Simulation summary

Task: estimate the DFT-PBEsol result for Al2Ga2PAs3 (Pmm2).
Answer: lowest zone-center optical phonon frequency (negative if imaginary) 66.45 cm⁻¹

Task: estimate the DFT-PBEsol result for CaIrGe3 (I4mm).
Answer: E_form -0.54 eV atom⁻¹

Task: estimate the DFT-r2SCAN result for CdIn5 (P4/mmm) (remark: without LO-TO splitting).
Answer: highest-frequency Γ mode without LO–TO splitting 110 cm⁻¹

Q: What does DFT-PBEsol give for NaK2Br3 (I4/mmm) (on the lattice of NaK2Cl3)?
A: The lowest zone-center optical phonon frequency (negative if imaginary) is 28.96 cm⁻¹, the average high-frequency dielectric constant is 2.912, the directionally averaged long-wavelength refractive index is 1.706 and the birefringence n∥ − n⊥ relative to the optic axis is -0.003.

Q: What does DFT-PBEsol give for MgYAlSi2 (P3m1)?
A: The bulk modulus B0 is 74 GPa.

Q: What does DFT-r2SCAN give for Sr4SbTe2Cl (I4/mmm) (-1.2% biaxial strain in the (100) plane)?
A: The mean atomic volume is 35.7 Å3/atom.

Task: estimate the SevenNet-0 (machine-learned potential) result for Rb2MgH4 (I4/mmm).
Answer: E_form -0.28 eV atom⁻¹

Q: What does DFT (LDA) give for In2Al2AsSb3 (Pmm2)?
A: The E_form is -0.18 eV atom⁻¹.

Task: estimate the r2SCAN+rVV10 result for MgPbCdO2ICl (Cm).
Answer: mean atomic volume 21.2 Å3/atom

Q: What does AM05 give for In4AlAs2P3 (Imm2)?
A: The average electron effective mass is 0.05 m_e.

Task: estimate the vdW-DF-cx result for Zr2Hf3Ir (R-3m).
Answer: mean atomic volume 20.8 Å3/atom

Task: estimate the HISS+SOC result for RbKInF5 (Pmmm).
Answer: calculated minimum vertical band gap 7.899 eV

Q: What does r2SCAN-L give for HfZrCo4 (F-43m)?
A: The electronic density of states near the Fermi level (within about 0.2 eV) is 1.339 states/eV per atom.

Task: estimate the vdW-DF3-opt1 result for V2TaNbC4 (Pmm2).
Answer: electronic density of states near the Fermi level (within about 0.2 eV) 0.470 states/eV per atom

Task: estimate the DFT-r2SCAN result for HfTiNbGe (P4mm).
Answer: electronic density of states near the Fermi level (within about 0.2 eV) 0.712 states/eV per atom and Fermi-surface average of vF 3.455 10⁵ m/s

Q: What does DFT-r2SCAN give for Co3InN (Pm-3m) (remark: doubtful)?
A: The mean atomic volume is 11.2 Å3/atom.

As measured, SrO2 (I4/mmm) has a highest zone-centre phonon of 865 cm⁻¹ (powder, Raman).
Task: estimate the DFT (LDA) result for strontium dioxide (Pa-3) (remark: without LO-TO splitting).
Answer: highest-frequency Γ mode without LO–TO splitting 914 cm⁻¹

Q: What does MVS give for Ba2CrO4 (I4/mmm)?
A: The electronic density of states near the Fermi level (within about 0.2 eV) is 0.472 states/eV per atom, the near-EF spin polarization is 100 % and the highest spin magnetic moment among all atomic sites is 2.086 μB.

Q: What does rev-vdW-DF2 give for RuRhCdSn (F-43m) (on the lattice of RuRhZnSn)?
A: The electronic density of states near the Fermi level (within about 0.2 eV) is 0.319 states/eV per atom and the Fermi-surface average of vF is 7.077 10⁵ m/s.

Q: What does rVV10 give for W3SnSe4Te4 (Pmm2) (remark: without LO-TO splitting)?
A: The highest-frequency Γ mode without LO–TO splitting is 243 cm⁻¹.

Q: What does DFT-HSE06 give for RbLi2SbBr6 (R-3) (-0.8% biaxial strain in the (0001) plane)?
A: The mean atomic volume is 34.6 Å3/atom.

Task: estimate the revTPSS result for Ge2Nb4GaSiSb4 (I-42m).
Answer: electronic density of states near the Fermi level (within about 0.4 eV) 0.270 states/eV per atom

Task: estimate the rVV10 result for Bi2STeCl2 (P3m1) (-1% uniaxial strain along [0001]) (remark: without LO-TO splitting).
Answer: highest-frequency Γ mode without LO–TO splitting 236 cm⁻¹

Task: estimate the DFT-PBEsol result for LaPtAsF (P4/nmm).
Answer: lowest zone-center optical phonon frequency (negative if imaginary) 67.41 cm⁻¹

Task: estimate the DFT-HSE06 result for MoIr (P4/mmm) (remark: without LO-TO splitting).
Answer: highest-frequency Γ mode without LO–TO splitting 166 cm⁻¹

Task: estimate the DFT-r2SCAN result for Zr6AlGa2N3 (C2/m).
Answer: a-axis length 5.634 angstrom, unit-cell parameter b 9.751 angstrom, lattice parameter c 7.315 angstrom, density ρ 6.461 g/cm3, mean NN distance 2.434 angstrom and lattice angle β of the conventional cell 104.8 °

Measurements on YCu5 (P6/mmm) find a volume of 14.81 Å³/atom (diffraction).
Task: estimate the DFT-r2SCAN result for YCu5 (F-43m).
Answer: mean atomic volume 14.2 Å3/atom

Task: estimate the AM05 result for Li2SiN2 (I4/mmm).
Answer: elastic stiffness coefficient c44 -1.71 GPa

Q: What does DFT-r2SCAN give for BaMgCu2P2 (P-3m1) (-1% biaxial strain in the (11-20) plane)?
A: The electronic density of states near the Fermi level (within about 0.2 eV) is 0.076 states/eV per atom, the elastic strain energy is 1.891 meV per atom and the average in-plane stress (tensile positive) is -1.660 GPa.

Q: What does DFT-PBEsol give for Zr5Mo (Cmmm)?
A: The mean atomic volume is 20.9 Å3/atom.

Q: What does OFR2 give for LaSiAl3 (I4mm)?
A: The calculated E_gap is 0.00 eV.

Task: estimate the r2SCAN+SOC result for Rb2AuCl (Cmcm).
Answer: E_form -1.25 eV atom⁻¹